{"compound": "tetragonal Li₂CN₂", "space_group": "#139", "system": "external pressure of 6 GPa", "method": "PBEsol", "volume strain ε_V [%]": -9.920}
{"compound": "B2 YZn", "space_group": "Pm-3m", "method": "PBEsol", "density ρ [g/cc]": 5.875, "average nearest-neighbor distance [Å]": 3.048, "a [Å]": 3.520, "average Zn-site bond length (8 nearest neighbors) [Å]": 3.048, "measured": "a = 3.577 Å"}
{"compound": "B2 MgLa", "method": "PBE", "V/N [Å³ per atom]": 31.2, "measured": "volume 31.17 Å³/atom (diffraction)"}
{"compound": "trigonal W₂Ta", "space_group": "#164", "method": "PBE", "remark": "doubtful", "average band velocity magnitude at E_F [10⁵ m/s]": 7.336}
{"compound": "ScGaAlN3", "space_group": "I4mm", "system": "+3% shear strain between [110] and [001]", "method": "LDA", "directional harmonic mean hole mass ⟨1/m_h*⟩⁻¹ [m₀]": 0.334}
{"compound": "rhombohedral perovskite LaAlO₃", "system": "external pressure of 1.5 GPa", "method": "PBEsol", "calculated band-gap energy [eV]": 3.94, "measured": "LaAlO3 (perovskite, R-3c) at ambient pressure: band gap 5.6 eV"}
{"compound": "Cu3Au-type Pt₃Sn", "system": "+2% (001) biaxial strain", "method": "r2SCAN", "mean density of states in a window of roughly ±0.2 eV centred on E_F [states/eV per atom]": 0.254, "average band velocity magnitude at E_F [10⁵ m/s]": 3.608, "intraband plasma frequency ω_p (isotropic average) [eV]": 2.452, "unscreened plasma energy in the basal plane [eV]": 2.367, "ħω_p,c [eV]": 2.614, "bulk resistivity × MFP, directional mean [10⁻¹⁶ Ω m²]": 33.80}
{"compound": "hcp Ag", "system": "external pressure of 1.5 GPa", "method": "PBEsol", "volume strain ε_V [%]": -1.238}
{"compound": "IrSn2", "space_group": "Fm-3m", "method": "PBEsol", "intrinsic resistivity at 300 K [micro-ohm cm]": 16.0}
{"compound": "rhombohedral GeC", "space_group": "#166", "system": "ε_[0001] = -1.2%, uniaxial", "method": "PBEsol", "compression modulus [GPa]": 172}
{"compound": "rocksalt BaSe", "space_group": "#225", "system": "-0.5% (001) biaxial strain", "method": "r²SCAN+D4", "strain energy [meV/atom]": 0.666, "mean in-plane stress (negative in compression) [GPa]": -0.528}
{"compound": "trigonal HfZr₂CN₂", "space_group": "#164", "method": "PBEsol", "V/N [Å³ per atom]": 12.0}
{"compound": "alpha-GeTe", "system": "-1.2% (0001) biaxial strain", "method": "PBE", "V/N [Å³ per atom]": 27.5, "measured": "unstrained GeTe (Fm-3m): volume 27.27 Å³/atom (diffraction)"}
{"compound": "cubic Rb₃KCl₄", "space_group": "#221", "method": "PBEsol", "static k value": 5.7}
{"compound": "rhombohedral ScInN₂", "space_group": "#160", "method": "PBEsol on HSE06 bands + SOC", "basal-plane hole mobility at 300 K [cm²/Vs]": 36.38, "μ_h along c at 300 K [cm²/Vs]": 4.982, "hole mobility along the stress direction at 300 K [cm²/Vs]": 36.38, "mean transverse hole mobility μ_h (⊥ loading axis, T = 300 K) [cm²/Vs]": 20.68}
{"compound": "rhombohedral Ta₂Mo₃", "space_group": "#166", "method": "r2SCAN", "elastic modulus C33 [GPa]": 333.3, "elastic modulus C44 [GPa]": 125.1, "intraband plasma frequency ω_p (isotropic average) [eV]": 6.250, "unscreened plasma energy in the basal plane [eV]": 6.478, "ħω_p,c [eV]": 5.768, "bulk resistivity × MFP, directional mean [10⁻¹⁶ Ω m²]": 9.791}
{"compound": "delafossite CuAlO₂", "space_group": "#166", "system": "+1% (0001) biaxial strain", "method": "PET-OMAD-S (machine-learned potential)", "V/N [Å³ per atom]": 10.1, "measured": "unstrained CuAlO2 (R-3m): volume 10.04 Å³/atom (diffraction)"}
{"compound": "fluorite-type SrCl2", "space_group": "Fm-3m", "method": "PET-OMat-S (machine-learned potential)", "mean phonon thermal conductivity κ_ph at a temperature of 300 K [W m-1 K-1]": 1.977, "average lattice thermal conductivity of the isotopically pure crystal at 300 K [W m-1 K-1]": 1.986, "measured": "thermal conductivity 2.2074 W/(m K) (ceramic, 299.01 K, 99% dense, hot pressed with 3 vol% TiO2, corrected for radiation and TiO2, radial heat flow)"}
{"compound": "rocksalt LaS", "space_group": "#225", "system": "-0.8% (001) biaxial strain", "method": "PET-OMat-S (machine-learned potential)", "strain energy [meV/atom]": 2.034, "mean in-plane stress (negative in compression) [GPa]": -1.645}
{"compound": "B2 BePd", "space_group": "Pm-3m", "method": "PET-OMAD-S (machine-learned potential)", "compression modulus [GPa]": 174}
{"compound": "cubic La₃ScP₄", "space_group": "#221", "method": "PBEsol", "remark": "doubtful: the cell and its end members may not have kept one structure", "mixing energy relative to LaP and ScP in the Fm3̄m structure [meV/atom]": 124.0}
{"compound": "beta-MgPd3", "space_group": "Pm-3m", "method": "PBEsol", "V/N [Å³ per atom]": 14.9}
{"compound": "defect chalcopyrite HgAl₂Se₄", "space_group": "#82", "method": "PBEsol", "Voigt–Reuss–Hill shear modulus [GPa]": 20.21, "E_VRH [GPa]": 51.21, "elastic modulus C11 [GPa]": 53.25, "elastic modulus C12 [GPa]": 23.81, "elastic modulus C13 [GPa]": 30.67}
{"compound": "CsCl-type CaTl", "method": "PET-OMAD-S (machine-learned potential)", "Voigt–Reuss–Hill shear modulus [GPa]": 15.76, "E_VRH [GPa]": 41.05, "elastic modulus C11 [GPa]": 42.75, "elastic modulus C12 [GPa]": 30.59, "elastic modulus C44 [GPa]": 29.18, "ν_H": 0.302}